anatase (titanium dioxide), -3% biaxial strain in the (110) plane by GW (G₀W₀@PBE) => theoretical direct gap Eg,dir 3.801 eV; vs expt.: unstrained TiO2 (anatase, I41/amd): smallest direct gap 3.5 eV
InGaS3 in C2/m, -2% biaxial strain in the (100) plane by PBE0@PBE => theoretical direct gap Eg,dir 2.577 eV; vs expt.: unstrained InGaS3 (P61): band gap 2.73 eV (imaging spectroscopic ellipsometry)
Zr6HfGeO16 in C2 by DFT-PBE => theoretical direct gap Eg,dir 4.211 eV
Al4SnO8 in C2/m, -1.5% biaxial strain in the (001) plane by DFT-r2SCAN => theoretical direct gap Eg,dir 4.487 eV